DFT results

* tetragonal MgCdTe₂ (P-4m2): r2SCAN+rVV10 volume 34.0 Å³ per atom
* tetragonal V₄Pd₅ (I4/mmm): DFT (r2SCAN) volume 14.5 Å³ per atom
* ScIrAs (Pnma): DFT (r2SCAN) volume 16.4 Å³ per atom
* olivine ferric orthophosphate (Pnma): r2SCAN+U volume 11.5 Å³ per atom; vs experiment: volume 11.32 Å³/atom (diffraction)
* triclinic MgSb₄O₈ (P-1): DFT (r2SCAN) volume 14.4 Å³ per atom
* rhombohedral KYMg₁₇ (R3m): DFT (r2SCAN) volume 25.1 Å³ per atom
* triclinic Pb₁₆Zr₁₂Ti₃OsO₄₈ (P1): DFT (r2SCAN) volume 14.2 Å³ per atom
* orthorhombic Mo₃Mn₃B₈ (Pmm2): DFT (r2SCAN) volume 9.1 Å³ per atom